Simulation summary

At the DFT-PBEsol level, Nb1 O6 Sr2 Ti1 (P4/mmm, No. 123) shows a cell parameter a of 3.958 angstrom, a lattice parameter c of 7.903 angstrom, a ρ of 5.526 g/cm³ and a mean nearest-neighbour distance of 2.119 angstrom.
At the DFT-PBE level, Hf1 O8 Sn3 (Cmmm, No. 65) (-0.5% (001) biaxial strain) shows a lowest zone-centre optic mode frequency (negative when imaginary) of 97.15 cm-1, a mean high-frequency relative permittivity of 4.583 and an isotropically averaged refractive index n(λ → ∞) of 2.141.
According to DFT-PBE, δ-ZrH2 (Fm-3m) has a lowest zone-centre optic mode frequency (negative when imaginary) of 1047 cm-1.
According to PBEsol+D3(BJ), zinc-blende ZnSe (F-43m) (-1% biaxial strain in the (111) plane) has a mean atomic volume of 22 Å³ per atom. Measurements on unstrained ZnSe (F-43m) find a volume of 22.76 Å³/atom (diffraction).
According to WC, ordered HgSe$_{0.75}$Te$_{0.25}$ (P3m1, No. 156) (remark: doubtful: it includes the strain energy of another functional's geometry) has an E$_{form}$ of -0.2 eV/atom.
At the DFT (LDA) level, Cu2InAlO4 (P2/m) shows a CBM effective mass of 0.57 m_0.
At the PBE+D3(BJ) level, Mo1 Se1 Te1 (R3m, No. 160) shows a CBM effective mass of 0.49 m_0.
According to PBE0@PBE, ordered W$_{0.5}$Mo$_{0.5}$S$_{0.25}$Se$_{1.75}$ (P3m1, No. 156) (-0.8% (0001) biaxial strain) has a computed band gap E$_g$ of 1.7 eV.
At the DFT-PBEsol level, Al12 As9 P2 Sb1 (Pm, No. 6) (+2.4% (010) biaxial strain) (remark: doubtful) shows a CBM effective mass of 0.33 m_0.
At the LDA (VWN) level, Bi1 Nb1 Te4 (P-6m2, No. 187) shows a density of states N(E) averaged over approximately E$_F$ ± 0.2 eV of 0.863 states/eV per atom.
At the DFT-r2SCAN level, VMoO5 (P4/n) (+1.2% biaxial strain in the (001) plane) shows a max. atomic spin moment m$_s$ of 0.938 Bohr magnetons. In experiments on unstrained VMoO5 (P4/n), the ordered moment is 0.41 μB (for V, 2 K, neutron powder diffraction).
At the DFT-PBEsol level, 8H-SiC (P63mc) (-0.8% biaxial strain in the (10-10) plane) shows a mean atomic volume of 10 Å³ per atom. Measurements on unstrained SiC (8-layer polytype, P63mc) find a volume of 10.34 Å³/atom (diffraction).